DFT results

Calculations on Hg1 Se1 Te1 Zn1 in Cm with HSE yield a theoretical band gap Eg of 0.3 eV.

Calculations on Li6OSI2 in Fm-3m with RS-DDH yield a theoretical band gap Eg of 5.1 eV.

Calculations on Cd2 S4 Th1 in Cmmm with GGA-PBEsol (remark: without LO-TO splitting) yield a highest phonon wavenumber at q = 0 (without LO–TO splitting) of 283 cm-1.

Calculations on As4 Ge1 Sn1 Zn2 in I-4 with HSE yield a volume of 24 Å^3/atom.

Calculations on VIrCo in P63/mmc with GGA-PBEsol yield a density of states N(E) averaged over approximately EF ± 0.2 eV of 0.711 states/eV per atom.

When GaP (F-43m) is measured, the volume is 20.24 Å³/atom (diffraction). Calculations on GaP (gallium monophosphide) in P6₃/mmc with optB88-vdW yield a volume of 18 Å^3/atom.

Calculations on Bi4 Cd1 Ga4 O1 in R3m with GGA-PBEsol yield a volume of 29 Å^3/atom.

Calculations on Ba1 F1 Ge1 in R-3m with vdW-DF3-opt2 yield a volume of 24 Å^3/atom.

Calculations on LuZrGe4 in Pm with PET-OMAD-S (machine-learned potential) yield a Hill-averaged shear modulus GH of 59.25 GPa, a Young's modulus E in the Hill approximation of 147.0 GPa, a Poisson's ratio from the Hill-averaged bulk and shear moduli of 0.240, a longitudinal wave speed cL in a polycrystal of 4.568 km s⁻¹, a transverse elastic wave velocity in the polycrystal of 2.671 km s⁻¹ and a Debye temperature from elastic constants of 333.1 K.

Calculations on Cd1 Cu2 Pb1 S1 Te3 in Cm with LDA yield an E_form of -0.1 eV atom⁻¹.

Calculations on Al1 Ga2 In1 Sb4 in P-42m (+1% biaxial strain parallel to (001)) with SevenNet-l3i5 (machine-learned potential) (remark: without LO-TO splitting) yield a highest phonon wavenumber at q = 0 (without LO–TO splitting) of 256 cm-1.

Calculations on GaAlAsN in P3m1 with r²SCAN yield a volume of 17 Å^3/atom.

With SOGGA, we obtain for Hg2GeSiAs4 in I-4 (-2% uniaxial strain along [001]) (remark: without LO-TO splitting) a highest phonon wavenumber at q = 0 (without LO–TO splitting) of 373 cm-1.

With PET-MAD-S 1.6 (machine-learned potential), we obtain for Ca1 H1 P1 in Pnma (remark: without LO-TO splitting) a highest phonon wavenumber at q = 0 (without LO–TO splitting) of 2299 cm-1.

Calculations on Hf1 Pt2 Si2 in I4/mmm (keeping the HfNi₂Si₂ lattice) with GGA-PBEsol yield a theoretical band gap Eg of 0.0 eV.

Calculations on ordered Mg₂Si₀.₅Ge₀.₅ in R-3m with r²SCAN yield a theoretical direct band gap of 1.183 eV.